DFT (r2SCAN) run on Be2Ge2P3Sb (space group C2) finished: atomic volume = 19.2 Å³ per atom
DFT (PBEsol) run on HfYNO2 (space group I2_12_12_1), at 5 GPa finished: atomic volume = 12.5 Å³ per atom
optB88-vdW run on 4H-germanium (space group P6_3/mmc) finished: modulus of rigidity (Hill average) = 40.83 GPa, VRH Young's modulus = 98.22 GPa, single-crystal elastic constant C11 = 112.5 GPa, single-crystal elastic constant C12 = 28.12 GPa, single-crystal elastic constant C13 = 21.98 GPa, single-crystal elastic constant C33 = 126.7 GPa [expt.: Ge (Fd-3m): shear modulus 54.8 GPa, Young's modulus 138 GPa]
DFT-LDA run on NiRu5W2 (space group Amm2) finished: average DOS within approximately ±0.2 eV of the Fermi level = 0.695 states/eV per atom
PET-OMAD-S+D3(BJ) (machine-learned potential) run on Be2F3I (space group Cm), +0.5% uniaxial strain along [010] finished: atomic volume = 18.4 Å³ per atom
PET-OMat-S (machine-learned potential) run on In8P3Sb5 (space group Cm), Cm order with 42% unlike pairs finished: atomic volume = 32.4 Å³ per atom
DFT (r2SCAN) run on GaIn5As2Sb4 (space group Pm), +1% uniaxial strain along [010] finished: atomic volume = 25.9 Å³ per atom
DFT (PBEsol) run on Y2SeO6 (space group I-42m), -3% biaxial strain in the (110) plane, other dimensions held finished: strain energy = 27.03 meV atom⁻¹, average in-plane stress (tensile positive) = -11.31 GPa
optB88-vdW run on Ti3S4Te2 (space group C2/m) finished: atomic volume = 23.7 Å³ per atom
rev-vdW-DF2 run on SnPtS4 (space group P3m1) finished: average electron effective mass = 0.54 mₑ
hybrid DFT (HSE06) run on rhombohedral BiBa2SbO6, +0.5% biaxial strain in the (0001) plane finished: lattice constant a = 6.098 Å, c = 14.65 Å, ρ = 7.409 g/cm³, average nearest-neighbour interatomic distance = 2.186 Å, shortest Ba–neighbor distance in the first coordination shell = 2.762 Å, longest center-to-vertex distance in the Ba coordination polyhedron = 2.762 Å [expt.: unstrained BiBa2SbO6 (R-3): a = 6.057, c = 14.781 Å (diffraction)]
hybrid DFT (HSE06) run on CrFeH (space group Pmma), +1.5% biaxial strain in the (100) plane finished: average DOS within approximately ±0.2 eV of the Fermi level = 0.509 states/eV per atom